First-principles data

PET-OMAD-S (machine-learned potential) predicts that monoclinic ordered Ga0.75Al0.125In0.125P (Pm, monoclinic) has a Ga3AlP4–Ga3InP4 mixing energy (R3m endmembers as reference) of -1.055 meV/atom. PET-OMat-S (machine-learned potential) gives trigonal Ag3Au (P-3m1, trigonal) an average volume per atom of 17.8 Å³/atom. PBEsol predicts that Sn substituting for Al in RuCoAl2 (Fm-3m) (1 in 16) (remark: doubtful) has an energy of substitution of 1.22 eV. PBE+D3 predicts that a neutral S-on-Se antisite in a sheet of In2SeS (36-atom cell) (remark: doubtful) has an electron affinity of 4.50 eV. revPBE predicts that the (11-20) surface of wurtzite AlN (P63mc) (7.8 Å film) has an electron affinity of 2.71 eV. In experiments on AlN (wurtzite, P63mc), the electron affinity is 1.9 eV (298 K). EAM (force field) predicts that tetragonal Fe5Co4Ni (P4/mmm, tetragonal) has an average volume per atom of 11.4 Å³/atom. LDA predicts that orthorhombic ordered Ta0.5Nb0.5Cr2C3 (Pmmm, orthorhombic) has a N(E) within ~0.4 eV of EF of 0.749 states/eV per atom, a spin polarization near EF of 32.91 % and a largest local spin magnetic moment μ_spin of 1.135 Bohr magnetons. PBE predicts that a neutral Zn_i center in B3 zinc oxide (32-atom supercell) has a calculated maximum bandgap in the neighbourhood of the Fermi energy of 0.337 eV and a calculated energy gap between occupied and unoccupied states of 0.000 eV. Measurements on undoped ZnO (zinc blende, F-43m) find a band gap of 3.27 eV. PBE predicts that orthorhombic ordered Cd0.5Zn0.5Se0.5S0.5 (I212121, orthorhombic) has an a-axis lattice constant of 5.794 Å, a cell parameter along the b axis of 5.804 Å and a c of 11.75 Å. LDA (VWN) predicts that B2 RuAl (Pm-3m) has a N(E) within ~0.4 eV of EF of 0.733 states/eV per atom. LDA gives rhombohedral ordered Sn0.5Ge0.5Se0.5Te0.5 (R3m, rhombohedral) a c33 of 55.47 GPa, a c44 of 39.64 GPa, a Poisson's ratio (Voigt–Reuss–Hill average) of 0.226, a longitudinal wave velocity of the polycrystalline aggregate of 3.693 km/s, a S-wave velocity of the polycrystalline material of 2.198 km/s and an elastic Debye temperature θD of 244.6 K. PBEsol predicts that the (010) surface of Si2N2O (Cmc21) (11.0 Å film) has a mean distance to the closest neighbouring atom of 1.653 Å, a film thickness measured between the outermost atomic centers of 9.717 Å and a separation of the closest pair of atoms of 1.608 Å. PBE+D3(BJ) gives orthorhombic ordered Hf0.25Ti0.75NCl (Cmm2, orthorhombic) an a-axis lattice constant of 6.618 Å, a cell parameter along the b axis of 7.957 Å, a c of 7.830 Å, a ρ_calc of 4.188 g/cm^3, a mean distance to the closest neighbouring atom of 2.158 Å and an avg. interlayer spacing of 7.830 Å. LDA gives a thin (001)-oriented layer of platinum (t ≈ 10 Å, outermost Pt atoms replaced with Ni) a N(E) within ~0.2 eV of EF of 1.737 states/eV per atom, a spin polarization near EF of -52.57 % and a largest local spin magnetic moment μ_spin of 0.920 Bohr magnetons. PBEsol predicts that a neutral V_Al center (14-fold site) in orthorhombic Ru2CoAl3 (Cmmm, orthorhombic) (24 atoms per supercell, pure elements as reference) has an E_f of 4.47 eV. LDA gives tetragonal Ti2Ag (I4/mmm, tetragonal) a N(E) within ~0.2 eV of EF of 0.737 states/eV per atom and an average Fermi velocity of 3.303 10⁵ m/s. PBE+D3(BJ) gives a free-standing 2D crystal of rhombohedral bismuth selenide (R-3m, rhombohedral) (2-layer slab) a mean distance to the closest neighbouring atom of 2.902 Å, a distance between the outermost atomic planes of 16.56 Å and an avg. interlayer spacing of 9.530 Å. PBE predicts that a sheet of Sn2ZrPtTe2S2Se4 (remark: doubtful) has an electron affinity of 4.84 eV. AM05 predicts that the (010) surface of PbSi2Ge3 (Imm2) (12.2 Å film) has a N(E) within ~0.2 eV of EF of 0.200 states/eV per atom. AM05 gives an As_Se center in monoclinic ordered SnS1.25Se0.5Te0.25 (Cm, monoclinic) (site fraction 1/4) (remark: doubtful: it includes the strain energy of another functional's geometry) an energy of substitution of 1.38 eV. PBE predicts that a neutral V_Al center in hexagonal Ga2AlN3 (P63mc, hexagonal) (48-atom supercell) (remark: doubtful) has a calculated maximum bandgap in the neighbourhood of the Fermi energy of 0.895 eV. Experimentally, Ga2AlN3 (alloy, P63mc) has a band gap of 4.09 eV (film, photoluminescence peak). revPBE predicts that full-Heusler Co2FeSi has a largest local spin magnetic moment μ_spin of 2.632 Bohr magnetons. Experimentally, Co2FeSi (Fm-3m) has an ordered moment of 2.6 μB (L2_1 full Heusler, for Fe, 300 K, XMCD at L2). PBEsol predicts that tetragonal Sr2HfRuO6 (I4/m, tetragonal) has an E_f of -2.68 eV/atom. PBE predicts that O substituting for N in cubic Hf3N4 (I-43d) (1 in 16) has an a-axis lattice constant of 6.721 Å, an average bond length at the dopant site (9 nearest neighbors) of 2.481 Å and a change in average atomic volume of 0.442 %. PBE predicts that a Co_Fe center (site 3 of 4) in tetragonal Fe3Ni2 (P4/mmm, tetragonal) (16.7% Co-doped) has a N(E) within ~0.4 eV of EF of 0.916 states/eV per atom, a spin polarization near EF of -26.55 %, a total spin moment ms of the cell of 16.38 Bohr magnetons and a largest local spin magnetic moment μ_spin of 2.511 Bohr magnetons. PBEsol gives the (100) face of tetragonal LaPd2Sb2 (P4/nmm, tetragonal) (9.3 Å slab) an E_vac − EF of 4.20 eV. r²SCAN predicts that a thin (001)-oriented layer of RhCo (t_film ≈ 8 Å, surface ∥ parent {10-11}_hex) has a N(E) within ~0.2 eV of EF of 1.091 states/eV per atom, a spin polarization near EF of -47.75 % and a largest local spin magnetic moment μ_spin of 2.199 Bohr magnetons. PBEsol predicts that Zn substituting for Ga (site 2 of 2) in Ga3AlN2P2 (Cmm2) (16.7% Zn) (remark: doubtful) has a total spin moment ms of the cell of 0.293 Bohr magnetons and a largest local spin magnetic moment μ_spin of 0.060 Bohr magnetons. PBEsol gives a Zn_Al center (12-fold site) in monoclinic La3Al11 (C2/m, monoclinic) (site fraction 1/22) a N(E) within ~0.4 eV of EF of 0.348 states/eV per atom. r²SCAN predicts that W7Ta (P-4m2) has a calculated E_gap of 0.00 eV. PBE gives the (10-10) surface of HgZnSe2 (P63mc) (11.0 Å film) a calculated minimum direct band gap of 0.567 eV. PBE gives rhombohedral ScIn2GaO6 (R3, rhombohedral) an arithmetic mean of the Voigt and Reuss shear moduli of 66.05 GPa, an isotropic Young's modulus in the Voigt–Reuss–Hill (VRH) scheme of 174.7 GPa, a c11 of 280.7 GPa, a c12 of 144.3 GPa, a c13 of 104.7 GPa and a c33 of 227.5 GPa.